SnRhCuS₄ (No. 74) | HSE06 | calculated minimum direct band gap 1.60 eV
MnB₂O₄ (No. 14) | r2SCAN+U | calculated minimum direct band gap 4.92 eV
scheelite VTmO₄ | HSE06 (remark: 4f levels left out) | calculated minimum direct band gap 4.23 eV | calculated band gap with SOC 4.22 eV; vs experiment: VTmO4 (I41/amd): band gap 3.7 eV (optical measurement)
ordered CuIn₀.₅Al₀.₅S₂ (No. 82) | HSE06 | calculated minimum direct band gap 2.08 eV | calculated band gap with SOC 2.06 eV
ordered BeSn₀.₅Si₀.₅P₂ (No. 82) | HSE06 | calculated minimum direct band gap 1.91 eV
cryolite (AlNa₃F₆) | HSE06 | calculated minimum direct band gap 9.61 eV
Bi₃Lu₃Sr₂Ba₄O₁₈ (No. 8) | r²SCAN | calculated minimum direct band gap 2.34 eV
SrAlO₄B (No. 37) | PBEsol | calculated minimum direct band gap 4.58 eV | calculated band gap with SOC 4.58 eV
TaTl₃O₄ (No. 44) | r²SCAN | calculated minimum direct band gap 3.31 eV
Bi₂SiO₅ (No. 36) | HSE06 | calculated minimum direct band gap 4.02 eV | calculated band gap with SOC 3.67 eV
NiSi₃P₄ (No. 121) | HSE06 | calculated minimum direct band gap 1.00 eV
MgCa₂Li₄Si₂N₆ (No. 12) | r2SCANh | calculated minimum direct band gap 4.58 eV | crystallographic density D_x 2.84 g/cc | decomposition energy ΔE_d (compound minus competing phases) -11 meV atom⁻¹